LiBSe$_2$ (I$\bar{4}$2d) was studied in r2SCAN, where its volume equals 18 Å³/atom.

CoSb2-type iridium pernitride was studied in r2SCAN+rVV10, where its volume equals 9 Å³/atom.

Within r2SCAN+rVV10, NbIrTe4 (P2/m) (no spin) is found to have a volume of 27 Å³/atom.

Within r2SCANh, MnAuO$_2$ (C2/m) is found to have a volume of 13 Å³/atom.

Zr3NiO (Cmcm) was studied in r2SCAN+rVV10, where its volume equals 16 Å³/atom.

Within HSE06, Y$_2$ScN$_3$ (C2/m) is found to have a volume of 13 Å³/atom.

Within HSEsol, barium tellurite (P2$_1$/m) is found to have a volume of 18 Å³/atom. In experiments on BaTeO3 (P21/m), the volume is 18.76 Å³/atom (diffraction).

BaSb$_2$B$_2$O$_7$ (R32) was studied in r2SCAN, where its volume equals 14 Å³/atom.

MgInAlO$_4$ (Cmcm) was studied in r2SCAN, where its volume equals 12 Å³/atom.

Ga$_2$Al$_4$O$_9$ (C2/m) was studied in PBEsol, where its volume equals 10 Å³/atom.

Within HSE06, HgCd$_4$S$_5$ (I$\bar{4}$) is found to have a volume of 26 Å³/atom.

PbGe$_7$ (P$\bar{4}$3m) was studied in r2SCAN+rVV10, where its volume equals 25 Å³/atom.